monoclinic Cu2HgSSnTe3 (Cm, #8)
functional: HSE06
remark: doubtful
calculated minimum direct energy gap: 0.417 eV

monoclinic C10H10At2N2Pd (C2/m, #12)
functional: HSE06
calculated minimum direct energy gap: 2.363 eV

Al4As3Sb (R3m), +2% uniaxial strain along [0001], other dimensions held
functional: HSEsol
calculated minimum direct energy gap: 1.268 eV
directional harmonic mean hole mass ⟨1/mh*⟩⁻¹: 0.263 m_0

tetragonal H6Sr2Zn (I4/mmm, #139)
functional: PBEsol
calculated minimum direct energy gap: 2.520 eV

orthorhombic gallium orthotantalate (Cmmm, #65)
functional: HSE06
calculated minimum direct energy gap: 3.697 eV
Hill shear modulus: 110.9 GPa
polycrystalline Young's modulus (Hill): 284.0 GPa
Poisson's ratio (Hill): 0.280
aggregate compressional wave velocity VP: 6.736 km/s
isotropic aggregate VS: 3.724 km/s

ZrPt2S6 (C2/m), -1% uniaxial strain along [010]
functional: rev-vdW-DF2
calculated minimum direct energy gap: 0.953 eV

tetragonal Al4As2GaSb3 (I-4m2, #119), biaxially strained by -1% in the (001) plane
functional: PBEsol+D3(BJ)
calculated minimum direct energy gap: 1.072 eV

C4H12Si (Pnma), at 2 GPa
functional: HSE06+D3
calculated minimum direct energy gap: 7.658 eV

tetragonal CsMg4P2Sb (P4/mmm, #123)
functional: CAM-B3LYP
calculated minimum direct energy gap: 4.382 eV

scheelite-type lutetium vanadate (I4_1/a, #88), biaxially strained by -1.2% in the (110) plane
functional: HSE06
calculated minimum direct energy gap: 4.060 eV
measured: unstrained LuVO4 (I41/amd): band gap 3.76 eV (optical absorption)

C4H12Ag2N4O8Pt (P21/c), at 0.5 GPa
functional: DD-RSH-CAM
calculated minimum direct energy gap: 5.192 eV

rhombohedral AlGa3N3P (R3m, #160), under biaxial strain of -1.5% in the (0001) plane, other dimensions fixed
functional: B3PW91
calculated minimum direct energy gap: 1.284 eV

Ag2AsOF5 (Imm2), -2% biaxial strain in the (001) plane
functional: DD-RSH-CAM
calculated minimum direct energy gap: 6.450 eV
median optical transition energy: 16.45 eV

PbCdSeTe (P2/m)
functional: r²SCANh
calculated minimum direct energy gap: 0.674 eV

monoclinic Pb7S6Se2Sn (C2/m, #12), biaxially strained by -1.5% in the (100) plane
functional: CAM-B3LYP
calculated minimum direct energy gap: 2.916 eV

orthorhombic Pb3STe2 (Immm, #71), biaxially strained by +3% in the (010) plane
functional: HSE06
calculated minimum direct energy gap: 0.967 eV
directional harmonic mean hole mass ⟨1/mh*⟩⁻¹: 0.148 m_0
E_strain: 20.02 meV per atom
mean in-plane stress (negative in compression): 3.137 GPa